Simulation summary

Q: What does HSE06 give for the (100) orthorhombic FeO₄S surface in Pmn2₁, no. 31 (film 5.9 angstroms in thickness) (remark: not the ground state)?
A: The surface energy per unit area is 0.34 J/m^2.

Q: What does r2SCAN give for trigonal Co₉Ir₅ in P3m1, no. 156 (remark: doubtful: it includes the strain energy of another functional's geometry)?
A: The enthalpy of formation is 0.04 eV/atom.

Q: What does r2SCAN give for monoclinic BaS₅SnSr₃ in Cm, no. 8?
A: The ρ is 3.981 g/cm3, the average nearest-neighbour interatomic distance is 2.941 Å, the lattice parameter a is 13.61 Å, the b lattice parameter is 6.093 Å, the length of lattice vector c is 9.621 Å and the lattice parameter β (conventional cell) is 134.8 °.

Q: What does TM give for a neutral Ru-on-Mn antisite in trigonal C₆Mn₂N₆Ru in P3̄1m, no. 162 (30-site supercell, all Δμ = 0 relative to the elemental phases) (remark: doubtful: it includes the strain energy of another functional's geometry)?
A: The E_f is 2.75 eV.

Q: What does optB88-vdW give for the (110) tetragonal Cu₄Pd₅W surface in P4/mmm, no. 123 (film 7.9 angstroms in thickness) (remark: doubtful: it includes the strain energy of another functional's geometry)?
A: The surface energy per unit area is 1.86 J/m^2.

Q: What does PBEsol give for a neutral missing Ag atom (next to 5 Ag and 7 Pd) in orthorhombic Ag₅Pd₇ in Pmm2, no. 25 (36-atom simulation cell)?
A: The N(E) within ~0.4 eV of EF is 0.901 states/eV per atom.

Q: What does PBEsol give for In substituting for Sn in Fe3SnC in Pm-3m (1 in 8)?
A: The spin polarization around the Fermi energy is -2.19 % and the maximum local spin moment is 0.457 Bohr magnetons.

Q: What does HISS give for the (100) tetragonal As₂Zn surface in P4₃2₁2, no. 96 (film 8.0 angstroms in thickness)?
A: The IP is 5.00 eV.

Q: What does HSE06 give for Ba2Sr2SO3 in I4/mmm?
A: The average volume per atom is 22.7 Å³/atom.

Q: What does r2SCAN give for the (101) tetragonal Al₃Nb₅ surface in I4/mcm, no. 140 (film 6.8 angstroms in thickness)?
A: The work function Φ is 4.35 eV.

Task: estimate the PBEsol result for a neutral Sb vacancy in RuSbP in Pmn21 (24-atom cell).
Answer: calculated energy gap between occupied and unoccupied states 0.000 eV

Task: estimate the PBEsol result for tetragonal Nb₈Pt in I4/mmm, no. 139.
Answer: B0 201 GPa

Q: What does PBEsol give for orthorhombic Ca₂Cl₃Cs₂FH₂ in Fmmm, no. 69?
A: The conduction-band effective mass is 0.62 m_e.

Q: What does PBEsol give for cubic Ba₆MgO₂Pb in Fm3̄m, no. 225?
A: The polycrystalline transverse sound velocity is 1.693 km s⁻¹ and the Debye temperature ΘD from the average sound velocity is 176.6 K.

Task: estimate the r2SCAN+SOC result for Nb-site Ta (site 4 of 4) in cubic Nb₁₅Rh in Pm3̄m, no. 221 (1/30 substitution) (remark: doubtful: it includes the strain energy of another functional's geometry).
Answer: substitutional energy -0.02 eV

Q: What does r2SCAN+SOC give for a neutral Sn-on-Tl antisite in monoclinic S₃Sn₂Tl₂ in C2/c, no. 15 (28-site supercell, all Δμ = 0 relative to the elemental phases) (remark: doubtful: it includes the strain energy of another functional's geometry)?
A: The E_f is 0.76 eV.

Q: What does WC give for Au substituting for Zn in AgZn2AlS4 in I-42m (1 in 8) (remark: doubtful: it includes the strain energy of another functional's geometry)?
A: The substitutional energy is 2.59 eV.

Task: estimate the r2SCAN result for Si substituting for N (6-fold site) in Mg5ZnN4 in Pmmn (1 in 16).
Answer: lattice parameter a 6.890 Å, b lattice parameter 7.061 Å, length of lattice vector c 5.215 Å, ⟨d⟩ from the doped site to its 6 NNs 2.524 Å and change in cell volume per atom 4.478 %

Task: estimate the HSE06 result for the (101̄0) hexagonal Be₃N₂ surface (film 7.4 angstroms in thickness).
Answer: calculated VBM–CBM gap 3.92 eV
Measurements on Be3N2 (Ia-3) find a band gap of 3.8 eV (film, ellipsometry).

Q: What does HSE06 give for vanadium-site Cd in orthorhombic Ca₃N₃V in Cmcm, no. 63 (1/4 substitution)?
A: The calculated largest Eg near the Fermi energy is 0.754 eV, the calculated energy gap between occupied and unoccupied states is 0.754 eV, the M_tot per cell is 1 Bohr magnetons and the maximum local spin moment is 0.437 Bohr magnetons.

Task: estimate the PBEsol result for monoclinic BaFO₄Ru in C2/m, no. 12.
Answer: lattice parameter a 10.46 Å, b lattice parameter 8.277 Å and length of lattice vector c 7.342 Å

Task: estimate the LDA result for the (110) tetragonal MgMoZr₂ surface in P4/mmm, no. 123 (film 4.8 angstroms in thickness) (remark: doubtful: it includes the strain energy of another functional's geometry).
Answer: surface energy per unit area 1.71 J/m^2

Task: estimate the r2SCAN+SOC result for Zr substituting for Mo in MoB in C2/c (1 in 14).
Answer: substitutional energy -0.57 eV

Q: What does r2SCAN+SOC give for Al-site Si (13-fold site) in cubic Al₁₆Pt₇Ti₆ in Fm3̄m, no. 225 (1/16 substitution)?
A: The N(E) within ~0.4 eV of EF is 0.280 states/eV per atom.

Q: What does r2SCAN give for the (112̄0) rhombohedral STeY₂ surface in R3m, no. 160 (film 5.9 angstroms in thickness)?
A: The average nearest-neighbour interatomic distance is 2.752 Å, the slab thickness between the outermost nuclei is 4.685 Å and the shortest interatomic contact is 2.629 Å.

Q: What does PET-MAD-S 1.6 (machine-learned potential) give for the (001) surface of Hf5Ru6Sn in Immm (20.4 Å film)?
A: The surface energy per unit area is 2.82 J/m^2.

Task: estimate the BEEF-vdW result for the (101̄0) hexagonal Al₃AuGe₂Y₃ surface in P6̄2m, no. 189 (film 18.1 angstroms in thickness) (remark: doubtful: it includes the strain energy of another functional's geometry).
Answer: surface energy per unit area 1.05 J/m^2

Q: What does r2SCAN give for monoclinic Cd₂S₃Zn in Cm, no. 8?
A: The calculated largest Eg near the Fermi energy is 1.789 eV and the calculated energy gap between occupied and unoccupied states is 1.789 eV.

Task: estimate the PBEsol result for Cd3Al2GaAs3Se3 in Cm (remark: doubtful).
Answer: average ε∞ 9.863 and mean long-wavelength refractive index 3.141

Q: What does HSE06 give for the (001) orthorhombic AlO₅Ti₂ surface in Cmcm, no. 63 (film 14.5 angstroms in thickness) (remark: doubtful: it includes the strain energy of another functional's geometry)?
A: The surface energy per unit area is 1.58 J/m^2.

Task: estimate the r2SCAN result for a neutral Al vacancy (2-fold site) in BaPd2Al9 in P6/mmm (24-atom cell).
Answer: average outward breathing displacement of the defect's nearest neighbours -0.051 Å and max. displacement of host atoms 0.060 Å

Q: What does r2SCAN give for cubic MoSe₂ in Pa3̄, no. 205?
A: The enthalpy of formation is -0.35 eV/atom.
Experimentally, MoSe2 (P63/mmc) has a formation enthalpy of -234.2 kJ/mol (powder, 298.15 K, fluorine-combustion calorimetry).